Simulation summary

## tetragonal intermetallic TaAgCu2 in I4/mmm
PBEsol results
atomic volume: 14.1 Å³ per atom

## TaNbMn2Ni4 in P4/mmm, 1 + 1 superlattice
MS-B86bl results
net magnetization: 0.67 Bohr magnetons per atom

## NbS2H, freestanding sheet, 180°-twisted bilayer, S-on-Nb stacking
HSE03 results
E_vac − E_CBM: 4.17 eV

## tetragonal yttrium cobalt iron silicide YCoFeSi2 in I-4m2
PBEsol results
atomic volume: 14.4 Å³ per atom

## tetragonal ordered CaGe0.5Si0.5N2 in I-4
r2SCAN results
effective mass of electrons: 0.36 m_0

## monoclinic Li2GeSe3 in Cc
r2SCAN results
remark: doubtful
effective mass of electrons: 1.03 m_0

## Ga2PSb in Cm
PBEsol results
atomic volume: 24.0 Å³ per atom

## trigonal intermetallic Pt2Ag in P-3m1
MACE-MPA-0 (machine-learned potential) results
formation energy: -0.01 eV atom⁻¹

## monoclinic intermetallic La2NiPtCu4 in Pm, 1:1 superlattice
PBEsol results
electronic density of states near the Fermi level (within about 0.4 eV): 0.519 states/eV per atom

## monoclinic GeAsSe in C2/m
r2SCAN+D3(BJ) results
atomic volume: 24.8 Å³ per atom
experiment: GeAsSe (Pnna): volume 24.94 Å³/atom (diffraction)

## orthorhombic intermetallic Pt10SnPb in Pmmm, 1:1 superlattice
r2SCAN results
electronic density of states near the Fermi level (within about 0.4 eV): 0.790 states/eV per atom

## monoclinic intermetallic MoCoNi3 in Cm
PBEsol+DMFT results
largest long-lived d-shell local moment in the paramagnetic state: 0.422 Bohr magnetons
maximum instantaneous local moment of a d shell: 1.774 Bohr magnetons
mass enhancement m*/m: 1.567

## tetragonal intermetallic FeCoNi2 in P4/mmm
EAM (force field) results
atomic volume: 11.1 Å³ per atom

## tetragonal Ga3P2As in I-4m2
PBEsol results
formation energy: -0.37 eV atom⁻¹

## wurtzite AlN in P63mc
r2SCAN results
effective mass of electrons: 0.31 m_0

## cubic intermetallic ZrTaV4 in F-43m, 1:1 superlattice
HSE06 results
calculated band gap: 0.00 eV